[SevenNet-l3i5 (machine-learned potential)] In2GaAlAs4 [No. 6], -3% biaxial strain in the (100) plane: cell volume per atom = 25.6 Å³/atom
[GGA-PBE] Sr2ZrRuO6 [No. 87]: cell volume per atom = 13.3 Å³/atom
[PBE+U] Cs4MnGe2O7 [No. 2]: cell volume per atom = 23.6 Å³/atom
[GFN1-xTB (tight binding)] Al5NP4 [No. 44]: cell volume per atom = 19.5 Å³/atom
[GGA-PBE] nitratine (sodium nitrate): cell volume per atom = 13.1 Å³/atom; vs observed: volume 12.48 Å³/atom (293 K, diffraction)
[GGA-PBE] In3Sc2AlN6 [No. 157]: cell volume per atom = 14.7 Å³/atom
[GGA-PBE] Ag2PdO2 [No. 71]: cell volume per atom = 14.2 Å³/atom; vs observed: volume 13.56 Å³/atom (diffraction)
[PET-OMat-S (machine-learned potential)] ordered In0.75Ga0.25N [No. 38]: cell volume per atom = 15.0 Å³/atom
[SevenNet-l3i5 (machine-learned potential)] SiGe7 [P-43m], -1% biaxial strain in the (001) plane: cell volume per atom = 23.0 Å³/atom
[r²SCAN] MnRuCo2Pt2Ni2 [P4/mmm], -1.2% biaxial strain in the (001) plane: cell volume per atom = 12.7 Å³/atom
[PET-OMAD-S (machine-learned potential)] ordered Si0.5Ge0.25Sn0.25 [No. 156]: cell volume per atom = 23.9 Å³/atom
[PET-OMat-S (machine-learned potential)] tetragonal Ruddlesden-Popper Sr3Hf2O7 [I4/mmm], at 6 GPa: cell volume per atom = 14.3 Å³/atom
[GGA-PBE] LiNbO3-type manganese metastannate (remark: not the ground state): cell volume per atom = 12.4 Å³/atom; vs observed: MnSnO3 (R-3): volume 12.02 Å³/atom (diffraction)
[MACE-MPA-0 (machine-learned potential)] ZrGeTe [No. 129] (remark: doubtful: it relaxed to a cell whose proportions differ from the given one's by over 8%): cell volume per atom = 21.6 Å³/atom; vs observed: volume 21.42 Å³/atom (diffraction)
[GGA-PBEsol] CdZnSn4O10 [No. 38]: cell volume per atom = 13.7 Å³/atom
[GGA-PBE] β-gallium nitride: cell volume per atom = 11.9 Å³/atom; vs observed: GaN (P63mc): volume 11.52 Å³/atom (diffraction)
[PET-OMat-S (machine-learned potential)] cubic perovskite CsCdF3 [Pm-3m], +1% biaxial strain in the (001) plane: cell volume per atom = 19.2 Å³/atom
[MACE-MPA-0 (machine-learned potential)] PdAuSn8 [No. 21], -0.8% uniaxial strain along [010]: cell volume per atom = 25.3 Å³/atom
[GGA-PBE] K6ZnSe4 [No. 186], -1.5% biaxial strain in the (0001) plane: cell volume per atom = 32.8 Å³/atom
[PBE+D3] cubic cadmium fluoride, at 4 GPa: cell volume per atom = 13.1 Å³/atom; vs observed: CdF2 (Fm-3m) at ambient pressure: volume 13.03 Å³/atom (diffraction)
[GGA-PBE] Cu2O [Pn-3m]: cell volume per atom = 13.3 Å³/atom; vs observed: volume 12.96 Å³/atom (diffraction)
[PBE+D3(BJ)] Hf2ZrVSe8 [No. 164], +2% biaxial strain in the (0001) plane: cell volume per atom = 23.6 Å³/atom
[rigid-ion Morse (force field)] BaSrZrSnO6 [No. 47]: cell volume per atom = 14.2 Å³/atom
[MACE-MPA-0 (machine-learned potential)] cubic potassium hexabromorhenate, -1% biaxial strain in the (111) plane (remark: not the ground state): cell volume per atom = 33.8 Å³/atom; vs observed: unstrained K2ReBr6 (Fm-3m): volume 31.65 Å³/atom (diffraction)